formula, symmetry, system, experimental value, functional, remark, result
Zr2Sn2S7Se, No. 156, at 1 GPa, -, r2SCAN+D3(BJ), -, electron effective mass 0.64 mₑ
lead hafnate, No. 99, -, "PbHfO3 (perovskite, Pbam): band gap = 3.4 eV (optical measurement)", vdW-DF-cx, -, calculated lowest direct bandgap 2.542 eV
SrPbTi2O6, No. 25, same cell size and shape as BaPbTi2O6, -, PBEsol, -, average nearest-neighbor distance ⟨dNN⟩ 2.023 Å; average nearest-neighbor distance at the 12-coordinate Sr site 2.799 Å
Ta2W2S5Se3, Cm, -, -, PBE+D3(BJ), -, a 25.13 Å; b-axis lattice constant 3.281 Å; cell parameter along the c axis 5.680 Å; mass density 8.194 g/cm³; average nearest-neighbor distance ⟨dNN⟩ 2.454 Å; lattice angle β of the conventional cell 102.8 deg
CdInAlO4, Imma, +3% biaxial strain in the (001) plane, -, optB86b-vdW, -, electron effective mass 0.21 mₑ
Ga5P4As, No. 160, -, -, PET-OMAD-S (machine-learned potential), -, average volume per atom 20.6 Å3/atom
Ni2In3, No. 164, under biaxial strain of +1% in the (11-20) plane, unstrained Ni2In3 (P-3m1): volume = 17.65 Å³/atom (diffraction), MACE-MPA-0 (machine-learned potential), -, average volume per atom 18.5 Å3/atom
tetragonal rutile vanadium dioxide, -, "uniaxial strain ∥ [001]: +2.4%, transverse dimensions constant", "unstrained VO2 (monoclinic M1, P21/c): band gap = 0.6 eV", PBEsol, -, calculated electronic band gap 0.00 eV
bismuth, No. 129, at 1.5 GPa, -, LDA, doubtful, "near-Fermi-level density of states (DOS, window half-width ≈ 0.2 eV) 0.534 states/eV per atom; average Fermi velocity 14.18 10⁵ m/s"
GeSi9, No. 82, -, -, GLLB-SC, -, harmonic mean of the directional hole effective masses 0.231 mₑ
cubic cadmium fluoride, -, uniaxial [110] strain of -3%, -, WC, doubtful, harmonic mean of the directional hole effective masses 2.763 mₑ
Na3SbSeS3, R3m, -1.5% biaxial strain in the (0001) plane, -, r2SCAN, -, average volume per atom 23.6 Å3/atom
TaWCN, No. 160, -, -, PBE, -, heat of formation -0.33 eV atom⁻¹
GeSiN2O, No. 9, -, -, LDA, doubtful, harmonic mean of the directional hole effective masses 4.762 mₑ
Sn3Ge4Si3, Cm, -0.8% biaxial strain in the (100) plane, -, PBE, -, a 13.88 Å; b-axis lattice constant 4.171 Å; cell parameter along the c axis 10.21 Å; mass density 4.692 g/cm³; average nearest-neighbor distance ⟨dNN⟩ 2.514 Å; minimum distance from Sn to its nearest neighbors 2.590 Å
InB6As7, Fmm2, -, -, r2SCAN+D3(BJ), doubtful: it includes the strain energy of another functional's geometry, heat of formation 0.40 eV atom⁻¹